Formula & Symmetry & Case & Theory & Remark & Result & expt. \\
\hline
orthorhombic TlTaSe$_{3}$ & #62 & - & r2SCAN+rVV10 & - & bulk modulus B 36 GPa & - \\
tetragonal Ti$_{3}$B$_{2}$ & #127 & (221) facet & DFT (r2SCAN) & - & surface energy 2.78 J/m² & - \\
Fe2CoAl & F-43m & - & DFT (r2SCAN) & - & average volume per atom 11.7 Å3/atom & - \\
monoclinic SnGe$_{2}$O$_{6}$ & #15 & - & hybrid DFT (HSE06) & - & calculated smallest valence-to-conduction band separation at the same k-point 4.36 eV; calculated E$_{g}$ (with SOC) 4.30 eV; density 4.95 g cm⁻³; energy above the convex hull of competing phases 48 meV per atom & - \\
rhombohedral MgHfO$_{3}$ & #161 & - & r2SCAN (on a learned potential's structures, which DFT didn't relax again where its forces were small, with any size correction from that potential's own relaxations) & - & activation barrier for oxygen vacancy migration in three dimensions 0.95 eV & - \\
trigonal CaZn$_{2}$F$_{6}$ & #162 & - & r2SCAN+rVV10 & - & density 4.11 g cm⁻³; energy above the convex hull of competing phases 24 meV per atom; E$_{coh}$ 4.36 eV atom⁻¹ & - \\
Li2(BF4)F & C2/c & - & DFT (r2SCAN) & - & formation energy per atom -3.15 eV atom⁻¹ & - \\
rhombohedral NbSeS & #160 & - & rev-vdW-DF2 & - & density 5.46 g cm⁻³; energy above the convex hull of competing phases 30 meV per atom; electronic density of states at the Fermi level N(E$_{F}$) 0.96 per eV per atom & - \\
hexagonal ErPtAs & #194 & - & DFT (r2SCAN) & - & formation energy per atom -1.37 eV atom⁻¹ & - \\
holmium iron garnet (Ho$_{3}$Fe$_{5}$O$_{12}$) & - & (100) facet, on: cation & r2SCAN+U & with the H2O split & adsorption energy for H$_{2}$O bound to a cationic metal or metalloid centre -2.53 eV & - \\
tetragonal CuCd$_{2}$InSe$_{4}$ & #121 & - & DD-r2SCANH with spin-orbit coupling & - & calculated energy band gap 0.89 eV & CuCd2InSe4 (alloy, F-43m): band gap 1.05 eV \\
triclinic Ni$_{6}$Pt$_{5}$ & #1 & - & DFT (r2SCAN) & 74% if the elements aren't told apart & fractional area of the dominant set of symmetry-equivalent faces on the Wulff polyhedron 20 % & - \\